{"compound": "CsCl-type cobalt monosilicide", "method": "LDA (VWN)", "D(E) averaged from about 0.4 eV below to about 0.4 eV above EF [states/eV per atom]": 0.794, "near-EF spin polarization [%]": -18.83, "largest atomic spin magnetic moment [μB]": 0.342}
{"compound": "Co4 Nb3 Zn1", "space_group": "R-3m, no. 166", "method": "MACE-MPA-0 (machine-learned potential)", "E_f [eV/atom]": -0.10}
{"compound": "ordered YSc0.5In0.5N2", "space_group": "Cmmm, no. 65", "system": "-1.2% biaxial strain in the (001) plane", "method": "DFT-r2SCAN", "a-axis length [Å]": 6.614, "b-axis lattice constant [Å]": 9.407, "unit-cell edge length c [Å]": 3.391, "volumetric mass density [g/cm³]": 6.195, "mean NN distance [Å]": 2.317, "shortest N–neighbor distance in the first coordination shell [Å]": 2.253}
{"compound": "Au1 Cu3 Li2", "space_group": "P4/mmm, no. 123", "system": "on the lattice of Pd2AuCu3", "method": "WC", "D(E) averaged from about 0.2 eV below to about 0.2 eV above EF [states/eV per atom]": 0.315}
{"compound": "TiMoSi2", "space_group": "Immm", "method": "MACE-MPA-0 (machine-learned potential)", "remark": "without LO-TO splitting", "highest optical phonon frequency at Γ [cm-1]": 392}
{"compound": "Ag4SnBi", "space_group": "F-43m", "method": "DFT-HSE06", "computed Eg [eV]": 0.00}
{"compound": "WMoRu6", "space_group": "P-6m2", "method": "HSEsol", "D(E) averaged from about 0.2 eV below to about 0.2 eV above EF [states/eV per atom]": 0.794}
{"compound": "ordered InP0.2Sb0.8", "space_group": "R3m, no. 160", "system": "-1.5% biaxial strain in the (0001) plane", "method": "BLYP", "D(E) averaged from about 0.2 eV below to about 0.2 eV above EF [states/eV per atom]": 0.063, "energy relative to the unstrained structure [meV per atom]": 3.984, "⟨σ∥⟩ (tension positive) [GPa]": -1.157}
{"compound": "Cl6 Na1 Rb1 Te1", "space_group": "P312, no. 149", "system": "on the lattice of RbNaTeBr6", "method": "DFT-PBEsol", "lowest optical phonon frequency at Γ (imaginary shown as negative) [cm-1]": 24.01, "average ε∞": 2.606, "n∞ (orientational average)": 1.614, "double refraction (ne − no)": -0.076}
{"compound": "Cs1 Cu1 S1", "space_group": "Cmcm, no. 63", "system": "+2.4% uniaxial strain along [010], other dimensions held", "method": "DFT (LDA)", "computed Eg [eV]": 1.52}
{"compound": "InAl4Sb4P", "space_group": "Cm", "method": "SevenNet-l3i5 (machine-learned potential)", "Hill shear modulus [GPa]": 20.06, "modulus of elasticity (Hill average) [GPa]": 52.95, "highest zone-center phonon frequency of the computed cell [cm-1]": 349.5, "mixing energy relative to InAl4Sb5 and InAl4P5 in the Cm structure [meV per atom]": 25.48, "polycrystalline Poisson's ratio ν (Hill average)": 0.319, "Vickers hardness HV from an empirical formula [GPa]": 3.030}
{"compound": "Co1 Lu2 Mg1 O6", "space_group": "R-3, no. 148", "method": "DFT-HSE06", "atomic volume [Å3/atom]": 10.5}
{"compound": "CdCN2", "space_group": "I-42d", "system": "-1.5% biaxial strain in the (100) plane", "method": "DFT-r2SCAN", "energy relative to the unstrained structure [meV per atom]": 1.385, "⟨σ∥⟩ (tension positive) [GPa]": -0.855}
{"compound": "Au1 Cu1 Si2 Sr1", "space_group": "I-4m2, no. 119", "system": "+1.6% uniaxial strain along [001]", "method": "optB88-vdW", "computed Eg [eV]": 0.00}
{"compound": "Cd1 Cs2 H4", "space_group": "I4/mmm, no. 139", "method": "DFT-PBEsol", "bulk modulus B [GPa]": 17}
{"compound": "KIrS2", "space_group": "R3m", "system": "+1.5% uniaxial strain along [0001]", "method": "GW (G₀W₀@HSE06)", "computed minimum direct energy gap [eV]": 2.582}
{"compound": "CaCrF6", "space_group": "R-3", "method": "DFT-PBEsol", "remark": "doubtful", "atomic volume [Å3/atom]": 15.8, "experiment": "volume = 14.54 Å³/atom (diffraction)"}
{"compound": "Ta1 Ti1 W2", "space_group": "Pm, no. 6", "method": "DFT-r2SCAN", "intrinsic resistivity at 300 K [micro-ohm cm]": 16.0}
{"compound": "As2 K3 Na6 P1", "space_group": "Immm, no. 71", "system": "-3% biaxial strain in the (010) plane", "method": "PET-OMat-S (machine-learned potential)", "remark": "without LO-TO splitting", "highest optical phonon frequency at Γ [cm-1]": 202}
{"compound": "BaAl2O4", "space_group": "P6322", "method": "DFT (LDA)", "average ε∞": 3.043, "n∞ (orientational average)": 1.744, "double refraction (ne − no)": 0.011, "experiment": "BaAl2O4 (P63): refractive index = 1.683 (at 589 nm)"}
{"compound": "LiScO2 (lithium scandate)", "space_group": "I-42d, no. 122", "method": "BLYP", "average ε∞": 3.501, "n∞ (orientational average)": 1.871, "double refraction (ne − no)": 0.098}
{"compound": "Al3 Ba1 Zn1", "space_group": "I4mm, no. 107", "method": "DFT-HSE06", "lowest optical phonon frequency at Γ (imaginary shown as negative) [cm-1]": 104.7}
{"compound": "KLaSnF6", "space_group": "P3", "method": "DFT-r2SCAN", "Debye temperature derived from elastic moduli [K]": 277.1}
{"compound": "Cu2 Ge1 Si1 Sr1", "space_group": "I4mm, no. 107", "method": "MS-PBEl", "remark": "doubtful: it includes the strain energy of another functional's geometry", "E_f [eV/atom]": -0.33}
{"compound": "Hg3 S2 Se1", "space_group": "Immm, no. 71", "method": "DFT-HSE06", "computed Eg [eV]": 0.00}
{"compound": "Al4 As3 Bi2 Ga1", "space_group": "R3m, no. 160", "method": "PET-OMAD-S (machine-learned potential)", "second-order elastic constant C44 [GPa]": 23.94, "polycrystalline Poisson's ratio ν (Hill average)": 0.286, "aggregate compressional wave velocity VP [km s⁻¹]": 4.096, "polycrystalline transverse sound velocity [km s⁻¹]": 2.243, "Debye temperature derived from elastic moduli [K]": 250.9}
{"compound": "K4H4TeS3", "space_group": "P1", "method": "DFT-PBEsol", "effective mass of electrons [m0]": 0.36}
{"compound": "YSc3O8", "space_group": "Cm", "method": "DFT-PBEsol", "bulk modulus B [GPa]": 178}
{"compound": "Mo1 Ti1", "space_group": "I4/mmm, no. 139", "method": "DFT-HSE06", "atomic volume [Å3/atom]": 15.8}
{"compound": "ordered Ag2Te0.5Se2.5", "space_group": "I4/m, no. 87", "method": "DFT-r2SCAN", "remark": "without LO-TO splitting", "highest optical phonon frequency at Γ [cm-1]": 156}
{"compound": "La2Zn2AsSbO2", "space_group": "P4mm", "method": "DFT-HSE06", "remark": "without LO-TO splitting", "highest optical phonon frequency at Γ [cm-1]": 413}
{"compound": "C1 Cl6 In4 O1", "space_group": "R3m, no. 160", "method": "RS-DDH", "computed Eg [eV]": 3.65}